Simulation summary

| Crystal | Space group | System | experimental value | Theory | Remark | Calculated Eg [eV] |
|---|---|---|---|---|---|---|
| SiGe | Imm2 | - | Si0.5Ge0.5 (alloy, amorphous): optical gap 1.43 eV (film, hydrogenated a-Si,Ge:H, about 50 at.% Ge, magnetron sputtered, Tauc plot) | HSE03 | - | 0.77 |
| rutile-type FeF₂ | - | - | - | LDA+U | - | 2.11 |
| tetragonal Rh₂Ni₃Al₁₀ intermetallic | P4/mmm, tetragonal | +4.5% equibiaxial strain in (001) | - | DFT (r2SCAN) | - | 0.00 |
| monoclinic sodium lithium oxide (NaLi₇O₄) | Cm, monoclinic | +0.5% equibiaxial strain in (010) | - | revTPSS | - | 4.26 |
| wurtzite BeSe | - | - | BeSe (F-43m): band gap 4.0 eV | SCAN | - | 3.74 |
| L12 FeAu₃ | - | - | - | DFT (r2SCAN) | not the ground state | 0.00 |
| monoclinic niobium chloride (NbCl₄) | C2/m, monoclinic | at a pressure of 0.5 GPa | - | HSE06@PBE | - | 1.86 |
| monoclinic gallium aluminum arsenide (Ga₇AlAs₈) | Cm, monoclinic | +1% equibiaxial strain in (100) | - | HSE06@PBE | - | 0.74 |
| monoclinic indium gallium aluminum nitride (In₂Ga₃AlN₆) | Cm, monoclinic | (100) biaxial strain, ε∥ = +2.4%, ε⊥ = 0 | - | HSE06@PBE | - | 1.80 |
| hexagonal CaZnGeSe₃ | P6̄, hexagonal | - | - | HSEsol | - | 0.00 |
| trigonal W₂Mo₂S₃Se₅ | P3m1, trigonal | -0.75% equibiaxial strain in (0001) | - | PBE+D3(BJ) | - | 0.66 |
| rock-salt PbTe | Fm-3m | - | band gap 0.29 eV (powder, diffuse reflectance) | hybrid DFT (HSE06) | - | 1.22 |